DFT results

When cubic As1 Cs2 F6 Rb1 [Fm-3m] is calculated with HSE12s+SOC, the computed energy gap is 5.85 eV.
We ran TPSS on HfTi2GeO8 [C2/m] and found that its computed energy gap is 1.92 eV.
When tetragonal Ca1 Se4 Sn1 Tl2 [I-42m] is calculated with BEEF-vdW, the computed energy gap is 1.06 eV.
We ran hybrid DFT (HSE06) on trigonal Ba3 O2 P2 Te6 [P-3m1] and found that its computed energy gap is 0.45 eV.
When monoclinic Co1 Ir3 Ni1 [Cm] is calculated with PBEsol+DMFT, the computed energy gap is 0.00 eV.
We ran DD-r2SCANH on ZrSSe [P21/m] (-1.5% biaxial strain in the (100) plane) and found that its computed energy gap is 1.22 eV. Measurements on unstrained ZrSSe (alloy, P-3m1) find a band gap of 1.32 eV (optical absorption).
We ran hybrid DFT (HSE06) on orthorhombic Ge1 O4 Zn2 [Imma] (remark: doubtful: two programs disagree under PBEsol) and found that its computed energy gap is 3.00 eV. In the lab, Ge1 O4 Zn2 (R-3) shows a band gap of 4.9 eV (300 K).
When rhombohedral Hg1 Mg1 O2 [R-3m] (P = 8 GPa) is calculated with HSEsol, the computed energy gap is 2.84 eV.
When trigonal Be4 Cd1 Mg1 Te6 [P3m1] is calculated with hybrid DFT (HSE06), the computed energy gap is 2.14 eV.
We ran DFT (LDA) on triclinic Ge2 S1 Se3 [P-1] and found that its computed energy gap is 0.00 eV.
When trigonal Ce2 N2 Se1 [P-3m1] is calculated with hybrid DFT (HSE06), the computed energy gap is 1.96 eV.
We ran optB88-vdW on Hf2TiS6 [C2/m] and found that its computed energy gap is 0.49 eV.